DFT results

Compound, Symmetry, Case, Functional, Remark, Result, measured
(11-20)-oriented trigonal CuGaSSe surface, P3m1, film 7.7 angstroms in thickness, r²SCAN+rVV10, doubtful: it includes the strain energy of another functional's geometry, surface energy 0.3 J/m2, -
orthorhombic BC2N, P222_1, "neutral vacant C site (next to 2 C and 2 N), (010) biaxial strain ε = -0.8%, 64-atom cell, relative to the pure elements", SevenNet-0 (machine-learned potential), -, formation energy 4.1 eV, -
orthorhombic B4Mo, Immm, "Cd dopant on a B site, on 1 of 20 sublattice sites", PET-MAD-S 1.6 (machine-learned potential), -, substitution energy 3.9 eV, -
C54 Ge2Ti, Fddd, -, DFT-PBEsol, -, volume 15 Å³/atom, volume = 15.97 Å³/atom (diffraction)